PBEsol run on monoclinic As1 Ga1 In1 N1 in Pm, monoclinic finished: V/N = 18.7 A^3/atom
PET-OMat-S (machine-learned potential) run on trigonal Nb1 Ru4 Ta1 in P-3m1, trigonal finished: G_Hill = 77.75 GPa, polycrystalline Young's modulus (Hill) = 211.9 GPa, elastic tensor component C11 = 393.1 GPa, elastic tensor component C12 = 191.0 GPa, elastic tensor component C13 = 190.4 GPa, elastic tensor component C33 = 383.6 GPa
vdW-DF2 run on trigonal Mn3 Nb1 Zn8 in P3m1, trigonal, pressure: 5 GPa (remark: doubtful: the result may owe much to the strain of another method's geometry) finished: maximum spin magnetic moment on a single atom = 3.356 Bohr magnetons
LAK run on trigonal Hg2 Mg3 Pd4 in P-3m1, trigonal (remark: doubtful: it includes the strain energy of another functional's geometry) finished: formation energy from the elements = -0.25 eV per atom
r2SCAN run on monoclinic Al7 Co1 Cu6 in P2/m, monoclinic finished: minimum first-shell distance around Cu = 2.523 Å, d_max from Cu to its first coordination shell = 3.018 Å
PBEsol run on tetragonal Cu4 O3 in I4_1/amd, tetragonal, (110)-plane biaxial strain: -2.4% (remark: doubtful) finished: V/N = 11.7 A^3/atom [experiment: unstrained Cu4 O3 (I41/amd): volume = 12.09 Å³/atom (diffraction)]
mBEEF run on Ni2MoGe2Si4 in C222 finished: electronic DOS in a window of about ±0.2 eV centered on the Fermi energy = 0.536 states/eV per atom
PBEsol run on monoclinic Ag2 F2 Se1 Sr2 Te1 in Cm, monoclinic finished: formation energy from the elements = -2.00 eV per atom
PET-OMAD-S (machine-learned potential) run on tetragonal Al2 Au5 Ca2 in P4/mmm, tetragonal (remark: without LO-TO splitting) finished: highest phonon wavenumber at q = 0 (without LO–TO splitting) = 340 cm⁻¹
LDA run on rutile WO2 finished: electronic DOS in a window of about ±0.2 eV centered on the Fermi energy = 0.258 states/eV per atom, G_Hill = 159.6 GPa, polycrystalline Young's modulus (Hill) = 413.6 GPa, elastic tensor component C11 = 481.6 GPa, elastic tensor component C12 = 382.4 GPa, elastic tensor component C13 = 187.9 GPa
PET-OMat-S (machine-learned potential) run on orthorhombic Co4 Ge4 Nb3 in Immm, orthorhombic finished: V/N = 14.1 A^3/atom
WC run on Ru2B3 in P63/mmc finished: electronic DOS in a window of about ±0.2 eV centered on the Fermi energy = 0.206 states/eV per atom